Calculated properties

compound; symmetry; system; theory; remark; result; expt.
SnS; Pnma; +1% uniaxial strain along [001]; HSE06@PBE; -; theoretical lowest direct bandgap 1.243 eV; unstrained SnS (orthorhombic, Pnma): smallest direct gap 1.3 eV
VWS2Se2; -; nanosheet, +2% in-plane uniaxial strain perpendicular to the shortest lattice vector; GGA-PBEsol; -; "DOS near EF (about ±0.2 eV) 0.564 states/eV per atom; energy relative to the unstrained structure 3.792 meV atom⁻¹; 2D uniaxial stress σ (positive in tension) 2.100 N/m"; -
SrGa2Sn2; Imm2, orthorhombic; -; LDA (VWN); -; DOS near EF (about ±0.2 eV) 0.415 states/eV per atom; -
TeO3; R-3c, rhombohedral; at 15 GPa; GGA-PBE; -; minimum optical phonon frequency ω_min at the Γ point (imaginary modes negative) 203.5 cm^-1; -
SnWS4; Imma, orthorhombic; -; MACE-MPA-0 (machine-learned potential); without LO-TO splitting; maximum zone-center phonon frequency (no LO-TO splitting) 311 cm^-1; -
ZnO; -; (0001) in-plane biaxial strain of -1.5%; GGA-PBEsol; -; "energy relative to the unstrained structure 4.295 meV atom⁻¹; ⟨σ∥⟩ (tension positive) -3.206 GPa"; -
Zn3S2Se; P3m1, trigonal; -; PBE+D3(BJ); -; formation energy -0.8 eV per atom; -
CaPbTi2O6; P4mm, tetragonal; under uniaxial strain of -1.2% in the [110] direction; PET-OMAD-S (machine-learned potential); -; volume per atom 12 A^3/atom; -
ZrNbO4; Pmc21, orthorhombic; -; MACE-MPA-0 (machine-learned potential); -; minimum optical phonon frequency ω_min at the Γ point (imaginary modes negative) 77.53 cm^-1; -
Zr2SSeTe2; P3m1, trigonal; strained +6.75% in shear between [11-20] and [1-100]; LDA; -; "DOS near EF (about ±0.2 eV) 0.222 states/eV per atom; energy relative to the unstrained structure 13.07 meV atom⁻¹; shear stress σs 2.394 GPa"; -
BiAl3O6; R3, rhombohedral; -; LAK; doubtful: it includes the strain energy of another functional's geometry; formation energy -2.7 eV per atom; -
InGa4AlP6; Cm, monoclinic; +1.5% (100) biaxial strain, out-of-plane dimension fixed; GGA-PBEsol; -; "avg. NN distance rNN 2.385 Å; minimum first-shell coordination distance d_min of Ga 2.343 Å; distance from Ga to its farthest first-shell neighbor 2.412 Å"; -
CdS; P63mc, hexagonal; under uniaxial strain of +1.5% in the [0001] direction; GGA-PBEsol; -; average strain perpendicular to the loading direction -0.470 %; -
NaI; Fm-3m; at 3 GPa; HSE06; -; theoretical lowest direct bandgap 5.120 eV; NaI (rock salt, Fm-3m) at ambient pressure: band gap 5.9 eV (mostly low-temperature values)
MgGeN2; P3m1, trigonal; -; SCAN; -; electron effective mass 0.12 mₑ; -
NbSSe; R3m, rhombohedral; -; GGA-PBEsol; -; "DOS near EF (about ±0.2 eV) 0.884 states/eV per atom; Fermi-surface average of vF 2.333 10⁵ m/s"; -
LiAuCuAl; F-43m, cubic; -; SCAN; -; theoretical band-gap energy 0.0 eV; -
LaZn3Si2; P6/mmm, hexagonal; -; revTPSS; -; formation energy -0.2 eV per atom; -
Fe2PtNi; P2/m, monoclinic; (001) in-plane biaxial strain of +1.5%; GGA-PBE; -; "DOS near EF (about ±0.2 eV) 0.952 states/eV per atom; Fermi-surface average of vF 2.946 10⁵ m/s; spin polarisation in the vicinity of the Fermi level -63.31 %; largest local spin magnetic moment μ_spin 2.839 μ_B; energy relative to the unstrained structure 6.583 meV atom⁻¹; ⟨σ∥⟩ (tension positive) 5.245 GPa"; -
CdMg3O4; -; nanosheet; GGA-PBEsol; -; theoretical band-gap energy 1.8 eV; -
HfSn3S3Se5; Pm; -0.75% biaxial strain in the (001) plane; SevenNet-0+D3(BJ) (machine-learned potential); -; "energy relative to the unstrained structure 0.905 meV atom⁻¹; ⟨σ∥⟩ (tension positive) -0.810 GPa"; -
gamma′-Ni3Al; -; -; LDA; -; formation energy -0.5 eV per atom; formation enthalpy -37.5 kcal/mol (L1_2)
Ge9Si; I-4m2; +1.5% shear strain between [100] and [001]; GGA-PBEsol; -; minimum optical phonon frequency ω_min at the Γ point (imaginary modes negative) 61.03 cm^-1; -
MoSTe; R3m, rhombohedral; (0001) in-plane biaxial strain of -0.8%; GW (G0W0@PBE); -; theoretical lowest direct bandgap 1.736 eV; -
Zr4As5P3; Pm; +1.5% shear strain between [010] and [100]; PET-OMAD-S (machine-learned potential); -; "energy relative to the unstrained structure 1.441 meV atom⁻¹; shear stress σs 1.709 GPa"; -
Fe2CuNi5; Pmmm, orthorhombic; (001) in-plane biaxial strain of +0.5%; GGA-PBE; -; net spin moment 1.1 μ_B/atom; -
LaRe3Si2; P6/mmm, hexagonal; (0001) in-plane biaxial strain of +2%; GGA-PBEsol; -; "a 5.545 Å; lattice parameter c 3.933 Å; calculated density 11.95 g/cm³; avg. NN distance rNN 2.646 Å; minimum first-shell coordination distance d_min of Si 2.535 Å; distance from Si to its farthest first-shell neighbor 2.535 Å"; -
InAlAsSb; Pmm2, orthorhombic; (001) in-plane biaxial strain of +0.5%; GGA-PBE; -; "energy relative to the unstrained structure 0.252 meV atom⁻¹; ⟨σ∥⟩ (tension positive) 0.370 GPa"; -
Ga2BAl3N6; P31m; -; GGA-PBEsol; -; directionally averaged hole effective mass (harmonic mean) 0.589 mₑ; -
Ga3AlAs4; R3m, rhombohedral; [1-100] axis strained by +2%, remaining dimensions unchanged; GGA-PBEsol; -; "avg. NN distance rNN 2.462 Å; minimum first-shell coordination distance d_min of Ga 2.457 Å; distance from Ga to its farthest first-shell neighbor 2.483 Å"; -
Mo4SSeTe6; Pm, monoclinic; [010] axis strained by +1%, remaining dimensions unchanged; HSE06@PBE; -; theoretical lowest direct bandgap 1.108 eV; -
InP; R-3m; -; GFN1-xTB (tight binding); -; "G_VRH 18.74 GPa; modulus of elasticity (Hill average) 50.07 GPa; single-crystal elastic constant C11 66.71 GPa; single-crystal elastic constant C12 34.79 GPa; single-crystal elastic constant C13 37.17 GPa; single-crystal elastic constant C33 122.2 GPa"; "InP (F-43m): shear modulus 34.3 GPa (isotropic average of measured elastic constants); InP (zincblende, F-43m): Young's modulus 92 GPa (single crystal, 300 K, any direction within (111) plane, derived from measured elastic constants, ultrasound velocity)"